DFT results

Formula; Symmetry; System; Functional; Remark; Result; experimental value
Ta-Ti compound Ta₄Ti₃; P6/mmm; -; TPSS; -; average DOS within approximately ±0.2 eV of the Fermi level 1.707 states/eV per atom; -
Ge₂S₂SeTe; Pm; -; LAK; -; average DOS within approximately ±0.2 eV of the Fermi level 0.239 states/eV per atom; -
Ru-Ni-Cu compound RuNi₂Cu₃; Pm; +2% (010) biaxial strain; GGA-PBEsol; -; "average DOS within approximately ±0.2 eV of the Fermi level 1.136 states/eV per atom; strain-induced change in total energy 11.02 meV per atom; average in-plane stress (tensile positive) 7.400 GPa"; -
Be2PbS3; P-3m1; -; GGA-PBEsol; -; average DOS within approximately ±0.2 eV of the Fermi level 0.123 states/eV per atom; -
Mg3Cu4In; I4/mmm; -; HSE; -; average DOS within approximately ±0.2 eV of the Fermi level 0.196 states/eV per atom; -
La3Sn4Ge2; C2/m; on the lattice of La3Al4Ge2; HSEsol; -; average DOS within approximately ±0.2 eV of the Fermi level 0.500 states/eV per atom; -
zirconium sulfide (Zr₂S₃); C2/m; -2.25% strain along [100], no Poisson relaxation; rSCAN; -; average DOS within approximately ±0.2 eV of the Fermi level 0.451 states/eV per atom; -
zinc germanide (Zn₂Ge); Fm3̄m; -; r²SCAN; -; "average DOS within approximately ±0.2 eV of the Fermi level 0.177 states/eV per atom; mean Fermi speed 10.44 10⁵ m/s"; -
W-Ru-Cu compound WRuCu; I4mm; -1% (110) biaxial strain; rMS-RPBEl; -; "average DOS within approximately ±0.2 eV of the Fermi level 0.886 states/eV per atom; mean Fermi speed 2.251 10⁵ m/s"; -
titanium iridium sulfide (Ti₆IrS₂); P6̄2m; -; HSE; -; average DOS within approximately ±0.2 eV of the Fermi level 0.313 states/eV per atom; -
Tl5AgO2Te; P4/mmm; -; TPSS; -; average DOS within approximately ±0.2 eV of the Fermi level 0.161 states/eV per atom; -
Zr-Ni-Ag compound Zr₅Ni₂Ag; P4̄m2; -; GAM; -; average DOS within approximately ±0.2 eV of the Fermi level 1.067 states/eV per atom; -
Pt-Ga-Sn compound Pt₆GaSn; Fm3̄m; under 12 GPa; OFR2; -; average DOS within approximately ±0.2 eV of the Fermi level 0.462 states/eV per atom; -
Mo-Ir-Rh-Ni compound MoIrRh₃Ni₃; P4̄m2; -; WC; -; average DOS within approximately ±0.2 eV of the Fermi level 1.606 states/eV per atom; -
shandite Sn₂Co₃S₂; -; -1.5% (101̄0) biaxial strain; vdW-DF2; -; "average DOS within approximately ±0.2 eV of the Fermi level 0.443 states/eV per atom; spin polarisation near the Fermi level 48.03 %; largest atomic spin magnetic moment 0.363 μB"; unstrained Sn2Co3S2 (rhombohedral shandite, R-3m): ordered moment 0.3 μB (for Co, earlier transport measurements as cited)
Ta-Al-Ga compound Ta₄AlGa; Cmmm; -; LAK; -; average DOS within approximately ±0.2 eV of the Fermi level 0.895 states/eV per atom; -
Mg-Zr-Mo compound MgZr₂Mo; P4/mmm; +2.25% strain along [001], no Poisson relaxation; SOGGA11; doubtful: it relaxed to a cell whose proportions differ from the given one's by over 8%; "average DOS within approximately ±0.2 eV of the Fermi level 1.038 states/eV per atom; mean Fermi speed 2.616 10⁵ m/s; strain-induced change in total energy 0.996 meV per atom; σ_uniaxial (tensile > 0) 0.887 GPa"; -
Hg7Cu; I4/mmm; -; GGA-PBEsol; -; average DOS within approximately ±0.2 eV of the Fermi level 0.344 states/eV per atom; -
iron vanadium sulfide (FeV₂S₆); C2/m; -; DFT-LDA; doubtful; average DOS within approximately ±0.2 eV of the Fermi level 0.425 states/eV per atom; -
indium tin nitride (In₂SnN); P6₃/mmc; -; vdW-DF3-opt2; -; average DOS within approximately ±0.2 eV of the Fermi level 0.462 states/eV per atom; -
BaFeO2H; P4/mmm; -; WC; -; "average DOS within approximately ±0.2 eV of the Fermi level 0.433 states/eV per atom; spin polarisation near the Fermi level -48.60 %; largest atomic spin magnetic moment 2.387 μB"; -
Pd-Cu-Ga compound Pd₂CuGa; P4/mmm; -; SCAN; -; "average DOS within approximately ±0.2 eV of the Fermi level 0.184 states/eV per atom; mean Fermi speed 6.371 10⁵ m/s"; -
HfTiMoPd; P4mm; -; HSE; -; "average DOS within approximately ±0.2 eV of the Fermi level 0.457 states/eV per atom; mean Fermi speed 5.576 10⁵ m/s"; -
Co-Ni compound Co₃Ni; P4/mmm; -; HSE; -; "average DOS within approximately ±0.2 eV of the Fermi level 0.385 states/eV per atom; spin polarisation near the Fermi level -48.03 %; largest atomic spin magnetic moment 1.969 μB"; -